Simulation summary

compound & symmetry & case & functional & remark & result & expt. \\
\hline
triclinic CaSn$_{2}$S$_{5}$(110) slab & P$\bar{1}$ & 7.7 Å thick layer & hybrid DFT (HSE06) & - & VBM depth below vacuum 6.92 eV & - \\
Pt7Cu4 & P-1 & - & rMS-RPBEl & - & theoretical energy band gap 0.00 eV & - \\
Pd2CuSn & P4/mmm & neutral Cu-on-Sn antisite, 32-atom cell & DFT (r2SCAN) & - & mean radial displacement of the defect's first coordination shell (positive outward) -0.059 Å; maximum host-atom displacement Δr$_{max}$ 0.105 Å & - \\
orthorhombic CoSe$_{2}$(010) slab & - & 17.2 Å thick layer & DFT (LDA) & - & average DOS within approximately ±0.2 eV of the Fermi level 0.586 states/eV per atom & - \\
orthorhombic WPt$_{3}$(001) slab & Pmmn & 9.7 Å thick layer & hybrid DFT (HSE06) & - & vacuum work function 5.31 eV & - \\
Y3Co & Pnma & - & MACE-MPA-0 (machine-learned potential) & - & formation energy from the elements -0.15 eV atom⁻¹ & - \\
CsCdZn3As3 & Pmm2 & neutral Zn vacancy (site 3 of 3), 32-atom cell, from the pure elements & DFT (LDA) & doubtful: it includes the strain energy of another functional's geometry & E$_{form}$ 1.10 eV & - \\
MgScPd4Ga2 & R-3m & (10-10) surface, 6.4 Å film & DFT (PBEsol) & - & average DOS within approximately ±0.2 eV of the Fermi level 0.512 states/eV per atom & - \\
La5PSb4 & I4/mmm & (001) surface, 15.9 Å film & DFT (LDA) & doubtful: it includes the strain energy of another functional's geometry & surface formation energy 0.64 J/m^2 & - \\
tetragonal Ti$_{2}$TaCo$_{3}$(101) slab & P4/mmm & 11.0 Å thick layer & DFT (PBEsol) & - & vacuum work function 3.84 eV & - \\
tetragonal AlB$_{2}$P$_{2}$As & I$\bar{4}$m2 & - & hybrid DFT (HSE06) & doubtful & conduction-band effective mass 0.38 m_0 & - \\
tetragonal Mg$_{4}$ZrZn$_{5}$(110) slab & P4/mmm & 6.8 Å thick layer & WC & - & vacuum work function 4.02 eV & - \\
tetragonal Mo$_{2}$NiAl$_{5}$ & P4/mmm & $\mathrm{W_{Mo}}$ center (next to 12 Al), 1 out of 8 & DFT (r2SCAN) & doubtful: the cells may be in different spin or electronic states, so their differences needn't come from the stated change & cell parameter a 3.743 Å; unit-cell edge length c 8.190 Å; doped-site bond distance d$_{avg}$, averaged over the 12 nearest neighbours 2.784 Å; change in average atomic volume 0.086 % & - \\
trigonal Ta$_{2}$NbSi$_{3}$C$_{6}$ & P3m1 & $\mathrm{Ge_{C}}$ center (site 6 of 6), 1 out of 24 & SOGGA11 & - & substitution energy E$_{sub}$ 2.80 eV & - \\
tetragonal MoPd$_{5}$Ag$_{2}$ & I4/mmm & - & MACE-MPA-0 (machine-learned potential) & - & volume 15.9 Å^3/atom & - \\
rhombohedral BaZrP$_{2}$(11$\bar{2}$0) slab & R$\bar{3}$m & 7.8 Å thick layer & HSE12s & - & theoretical energy band gap 0.77 eV & - \\
tetragonal Rb$_{2}$TeCl$_{2}$Br$_{4}$ & I4/m & $\mathrm{Sb_{Te}}$ center, 1 out of 4 & DFT (LDA) & doubtful: the moment doesn't fit the electron count, so bands are partly filled on this k-mesh & total magnetic moment per cell 0.698 Bohr magnetons; largest local spin magnetic moment μ$_{spin}$ 0.116 Bohr magnetons & - \\
Ga3AlN4 & R3m & (11-20) surface, 6.3 Å film & r2SCAN+D4 & - & theoretical smallest direct gap 2.305 eV & Ga3AlN4 (alloy, P63mc): band gap 3.95 eV (film, 106 nm, 300 K, spectroscopic ellipsometry) \\
monoclinic Ta$_{4}$Ir$_{4}$Al$_{7}$Pb & C2/m & far configuration & r2SCAN+SOC & doubtful: it includes the strain energy of another functional's geometry & defect pairing energy (negative when pairing is favourable) 0.002 eV & - \\
orthorhombic SrSnS$_{2}$(010) slab & Pmn2$_{1}$ & 11.8 Å thick layer & WC & - & electron affinity (EA) 2.03 eV & - \\
triclinic LuAlNb$_{2}$O$_{8}$ & P1 & $\mathrm{Ti_{Nb}}$ center (6-fold site), 1 out of 6 & hybrid DFT (HSE06) & - & theoretical largest energy gap near the Fermi level 2.983 eV; theoretical HOMO-LUMO gap 2.983 eV; total magnetic moment per cell 1 Bohr magnetons; largest local spin magnetic moment μ$_{spin}$ 0.821 Bohr magnetons & - \\
monoclinic SnSi$_{6}$ & C2/m & - & vdW-DF-cx & - & theoretical HOMO-LUMO gap 0.121 eV & - \\
MgAgF4 & P21/c & neutral F vacancy (3-fold site), 24-atom cell, from the pure elements & r2SCAN+SOC & doubtful: it includes the strain energy of another functional's geometry & E$_{form}$ 2.11 eV & - \\
Zr2Ta2WC5 & C2/m & Hf substituting for Zr, 1 in 6 & DFT (PBEsol) & - & average DOS within approximately ±0.4 eV of the Fermi level 0.279 states/eV per atom & - \\